Calculations on orthorhombic Fe2PrSrO5F (space group Imm2) with HSE06 (remark: 4f levels left out) yield a theoretical smallest valence-to-conduction band separation at the same k-point of 3.53 eV.
Calculations on orthorhombic SnHfF8 (space group Cmmm) with HSE06 yield a theoretical smallest valence-to-conduction band separation at the same k-point of 6.61 eV.
Calculations on triclinic Ta2CoO7 (space group P-1) with r2SCAN+U+rVV10 yield a theoretical smallest valence-to-conduction band separation at the same k-point of 0.92 eV.
With r2SCAN, we obtain for orthorhombic TiIn2CaO6 (space group Ibca) a theoretical smallest valence-to-conduction band separation at the same k-point of 2.79 eV.
Calculations on trigonal Ta4Pb5O15 (space group P-3m1) with r2SCANh yield a theoretical smallest valence-to-conduction band separation at the same k-point of 4.02 eV and a D_calc of 10.29 g/cc.
Calculations on ScSbSe2 (space group Pmc21) (no spin) with r2SCAN+rVV10 yield a theoretical smallest valence-to-conduction band separation at the same k-point of 1.23 eV.
Calculations on hexagonal LiBe3AlC2H2 (space group P63mc) with HSE06 yield a theoretical smallest valence-to-conduction band separation at the same k-point of 3.43 eV.
With r2SCAN+rVV10, we obtain for orthorhombic SnTl4S3 (space group Pna21) a theoretical smallest valence-to-conduction band separation at the same k-point of 1.14 eV.
When TaLaON2 (alloy, Imma) is measured, the band gap is 2.0 eV (optical measurement). When TaLaON2 (phase not stated) is measured, the optical gap is 2.0 eV (powder, diffuse reflectance onset). With r2SCANh, we obtain for orthorhombic TaLaON2 (space group Pna21) a theoretical smallest valence-to-conduction band separation at the same k-point of 2.30 eV, a theoretical band gap with SOC of 2.20 eV, a D_calc of 9.12 g/cc and a formation energy ΔE_cp relative to the most competing phases of 11 meV per atom.
With r2SCAN, we obtain for tetragonal InCuBa2S4 (space group P-4m2) a theoretical smallest valence-to-conduction band separation at the same k-point of 0.89 eV.
With r2SCAN, we obtain for trigonal Bi2CaTeSe3 (space group P3m1) a theoretical smallest valence-to-conduction band separation at the same k-point of 0.19 eV.
With HSE06, we obtain for YCuTe2 (space group R-3m) a theoretical smallest valence-to-conduction band separation at the same k-point of 2.07 eV.
With r2SCAN+U, we obtain for rhombohedral MoKO2 (space group R-3m) a theoretical smallest valence-to-conduction band separation at the same k-point of 3.57 eV.
Calculations on monoclinic VSI (space group C2/m) with HSE06 yield a theoretical smallest valence-to-conduction band separation at the same k-point of 1.23 eV.
When MoLa2O6 (I-42m) is measured, the band gap is 3.65 eV (powder, absorption edge from reflection spectrum). Calculations on tetragonal MoLa2O6 (space group I-42m) with HSE06 yield a theoretical smallest valence-to-conduction band separation at the same k-point of 5.15 eV and a theoretical band gap with SOC of 5.00 eV.
Calculations on CdBr3Cl2 (space group P-1) with HSE06 yield a theoretical smallest valence-to-conduction band separation at the same k-point of 2.67 eV and a theoretical band gap with SOC of 2.56 eV.
Calculations on monoclinic VNi3O5 (space group P21/m) with r2SCAN+U yield a theoretical smallest valence-to-conduction band separation at the same k-point of 1.67 eV.
Calculations on Fe2Ti6O15 (space group Pmm2) with r2SCAN+U yield a theoretical smallest valence-to-conduction band separation at the same k-point of 1.68 eV.
Calculations on GeVO4 (space group P-1) with r2SCAN+U yield a theoretical smallest valence-to-conduction band separation at the same k-point of 1.22 eV.
As measured, YVO4 (I41/amd) has an optical gap of 3.78 eV (at an unstated temperature, by optical absorption, on a single crystal). Calculations on YVO4 (space group P4/nbm) with HSE06 yield a theoretical smallest valence-to-conduction band separation at the same k-point of 3.76 eV.
Calculations on hexagonal MnKP (space group P63/mmc) with HSE06 yield a theoretical smallest valence-to-conduction band separation at the same k-point of 1.65 eV.
With r2SCAN+rVV10, we obtain for monoclinic Sc2Te2Se (space group C2/c) a theoretical smallest valence-to-conduction band separation at the same k-point of 0.73 eV.
With HSE06, we obtain for triclinic WTi2Al3La4Sr2O18 (space group P-1) a theoretical smallest valence-to-conduction band separation at the same k-point of 1.28 eV, a D_calc of 6.61 g/cc and a formation energy ΔE_cp relative to the most competing phases of 64 meV per atom.
Calculations on orthorhombic BeBaNa2I6 (space group Cmc21) with HSE06 yield a theoretical smallest valence-to-conduction band separation at the same k-point of 4.42 eV and a theoretical band gap with SOC of 4.27 eV.